First-principles data

formula & symmetry & system & functional & remark & result & lab value \\
\hline
TiNbNi2Zn2 & P-3m1 & - & DFT-HSE06 & - & V/N 13.5 Å3/atom & - \\
VN2S6 & R3, #146 & - & PBEsol+DMFT & - & largest persistent d-electron local moment in the paramagnet 0.157 μ_B; largest instantaneous d-electron local moment 1.783 μ_B; ratio of the quasiparticle effective mass to the band mass 1.065 & - \\
BaZnGa2Al & I-4m2, #119 & - & DFT (LDA) & - & density of states N(E) averaged over approximately EF ± 0.2 eV 0.320 states/eV per atom & - \\
ZrPt3B & Pm-3m & - & DFT-PBEsol & - & heat of formation -0.45 eV per atom & - \\
Cu2CdGeSeTe3 & Cm, #8 & - & DFT-PBEsol & - & K0 56 GPa & - \\
Ba2LaRuO6 & R-3, #148 & -1% [0001] uniaxial strain & DFT-PBEsol & not the ground state; without LO-TO splitting & ω_max(Γ) 730 cm-1 & - \\
PdPt2Te3Se3 & R3, #146 & - & HSE12 & - & density of states N(E) averaged over approximately EF ± 0.4 eV 0.255 states/eV per atom & - \\
YCuIn5 & P4/mmm, #123 & - & HSEsol & - & calculated energy gap 0.00 eV & - \\
orthorhombic SrCuO2 & - & [010]–[001] shear strain: +3.6% & DFT-PBEsol & - & frequency of the lowest Γ-point optical mode (negative values denote imaginary frequencies) 83.12 cm-1 & - \\
In2GaNSb2 & P3m1, #156 & - & PBE0-1/3+SOC & - & V/N 25.5 Å3/atom & - \\
MgCu2GeTe2Se2 & Fmm2, #42 & - & DFT-r2SCAN & doubtful: the gap is so narrow that the bands may be inverted & effective mass of electrons 0.08 mₑ & - \\
KLaPbF6 & P3, #143 & - & DFT-HSE06 & - & calculated minimum direct band gap 6.556 eV; hole eff. mass (directional harmonic avg.) 2.607 mₑ & - \\
Au5Ag & P4/mmm & on the lattice of Au5Cu & MACE-MPA-0 (machine-learned potential) & without LO-TO splitting & ω_max(Γ) 168 cm-1 & - \\
CuAg3 & P-6m2, #187 & - & MS-PBEl & - & density of states N(E) averaged over approximately EF ± 0.2 eV 0.294 states/eV per atom & - \\
Y2CuSn & P4/mmm & on the lattice of Y2AgSn & DFT-PBEsol & without LO-TO splitting & ω_max(Γ) 186 cm-1 & - \\
ordered Mo2Si0.5Ge0.5 & I422, #97 & - & PET-MAD-S 1.6 (machine-learned potential) & - & V/N 14.8 Å3/atom & - \\
Hf2NbC3 & P-3m1, #164 & - & OFR2 & doubtful: it includes the strain energy of another functional's geometry & heat of formation -1.02 eV per atom & - \\
In2SnPb & I-4m2, #119 & - & DFT-PBEsol & doubtful & mean Fermi speed 9.772 10⁵ m/s & - \\
LiMgLaPd2 & I-4m2, #119 & +1.6% axial strain along [100] at fixed cross-section & DFT-r2SCAN & - & density of states N(E) averaged over approximately EF ± 0.2 eV 0.466 states/eV per atom; strain energy per atom 1.549 meV atom⁻¹; σ_uniaxial (tensile > 0) 1.494 GPa & - \\
LaMnGe & P4/nmm, #129 & - & DFT-r2SCAN & doubtful: it relaxed to a cell whose proportions differ from the given one's by over 8% & density of states N(E) averaged over approximately EF ± 0.2 eV 0.466 states/eV per atom; spin polarization ratio near the Fermi energy -55.61 %; largest single-site spin moment (m_max) 4.042 μ_B & ordered moment 3.58 μB (for Mn, 2 K, neutron powder diffraction) \\
PtPd2Cd & Cmmm, #65 & - & DFT-HSE06 & - & calculated energy gap 0.00 eV & - \\
SnSi2 & I-4m2, #119 & -1% biaxial strain parallel to (001) & DFT-r2SCAN & - & V/N 24.3 Å3/atom & - \\
ZnAlPSe & R3m, #160 & - & TPSS & - & hole eff. mass (directional harmonic avg.) 0.321 mₑ & - \\
CaCd2PdPt & Cmcm & - & DFT-r2SCAN & - & calculated energy gap 0.00 eV & - \\
HfNb2Te6 & P-31m, #162 & - & LDA+SOC & - & density of states N(E) averaged over approximately EF ± 0.2 eV 0.667 states/eV per atom & - \\
cuprous tetrachloroaluminate (CuAlCl4) & C2, #5 & - & r²SCAN+D3(BJ) & - & ω_max(Γ) of the simulation cell 500.9 cm-1 & - \\
Sn2ZrS3Se3 & P3m1, #156 & under 1 GPa pressure & r²SCAN+rVV10 & without LO-TO splitting & ω_max(Γ) 338 cm-1 & - \\
Rb2LiAgThO4 & Cm, #8 & - & DFT-HSE06 & - & V/N 17.9 Å3/atom & - \\
Cs2Rb2Li2BiSb & Pm, #6 & - & r²SCAN+D3(BJ)-ATM & - & calculated energy gap 1.21 eV & - \\
Nb5Zn & Cmmm, #65 & - & DFT-r2SCAN & - & density of states N(E) averaged over approximately EF ± 0.4 eV 0.954 states/eV per atom; ω_max(Γ) of the simulation cell 233.3 cm-1 & - \\
Ir2RhZn & I-4m2, #119 & - & SevenNet-0 (machine-learned potential) & - & K0 246 GPa & - \\
Au2AsPO8 & C2, #5 & +3.6% [010] uniaxial strain & DFT-PBEsol & - & frequency of the lowest Γ-point optical mode (negative values denote imaginary frequencies) 87.92 cm-1; average ε∞ 4.120; zero-frequency electronic refractive index (directional average) 2.030 & - \\